First-principles data

When Rh8V [I4/mmm] (at 6 GPa) is calculated with HISS, the average volume per atom is 13 Å³ per atom. When PbGeAs2 [I-42d] (at 1 GPa) is calculated with DFT (PBEsol), the average volume per atom is 25 Å³ per atom. When CuLi2PS4 [I-42m] is calculated with r2SCAN meta-GGA, the average volume per atom is 18 Å³ per atom. When Zr4AsSe5 [C2/m] (under biaxial strain of +2.4% in the (001) plane) is calculated with r2SCAN meta-GGA, the average volume per atom is 25 Å³ per atom. We ran PET-OMat-S (machine-learned potential) on Pt2BaP [I4_1/amd] (under biaxial strain of +3% in the (110) plane) and found that its average volume per atom is 27 Å³ per atom. When Sn4Au3CuLa2 [P-4m2] (under biaxial strain of +0.8% in the (110) plane) is calculated with DFT (PBEsol), the average volume per atom is 23 Å³ per atom. We ran r2SCAN meta-GGA on SnKS2 [R-3m] and found that its average volume per atom is 25 Å³ per atom. In experiments on it, the volume is 24.89 Å³/atom (diffraction). We ran HSE06 hybrid DFT on YLaO3 [Imma] (under biaxial strain of -1% in the (100) plane) and found that its average volume per atom is 15 Å³ per atom. We ran DFT (PBEsol) on AlZnZr2 [Pmmm] and found that its average volume per atom is 18 Å³ per atom. When GaAgMgBa [R3m] (+3.6% [0001] uniaxial strain) is calculated with PET-OMAD-S (machine-learned potential), the average volume per atom is 28 Å³ per atom. When NbTi2SiGe5 [C2] (at 8 GPa) is calculated with r2SCAN meta-GGA, the average volume per atom is 15 Å³ per atom. We ran PET-OMat-S (machine-learned potential) on PdCaSi3 [Cmmm] and found that its average volume per atom is 19 Å³ per atom.